Compound	Symmetry	Theory	Result	observed
rhombohedral ScInO3	R-3, No. 148	G0W0 from r2SCAN, with spin-orbit coupling where it matters, averaged at 300 K, over all directions	direction-averaged hole mass from G0W0 2.35 m₀	-
Cu2GaO2(BO3) ludwigite	-	r2SCANh	volume 9.5 Å^3/atom	-
orthorhombic Ca3GaAs3	Pnma, No. 62	r2SCAN meta-GGA	crystal density 4.02 g/cm³; energy above the lowest-energy combination of other phases -22 meV per atom; cohesive energy 3.73 eV/atom	density 4.02 g/cm³ (orthorhombic, calculated from X-ray cell)
LuTiTaO6	P21/c	r2SCAN meta-GGA	crystal density 8.03 g/cm³; energy above the lowest-energy combination of other phases -3 meV per atom; cohesive energy 7.24 eV/atom	-
tetragonal Ag4HfTe4	I-42m, No. 121	TASK	calculated min. direct gap minus Eg (TASK mGGA) 0.32 eV	-
orthorhombic AgCNO	Cmcm, No. 63	HSE06 hybrid DFT	calculated band gap 3.51 eV	optical gap 4.0 eV (optical)
orthorhombic Li4SrGa	Pmma, No. 51	r2SCAN meta-GGA	volume 24.1 Å^3/atom	-
cubic Rb2TiTeO6	Fm-3m, No. 225	r2SCAN meta-GGA	crystal density 5.89 g/cm³; energy above the lowest-energy combination of other phases 123 meV per atom; cohesive energy 4.51 eV/atom	-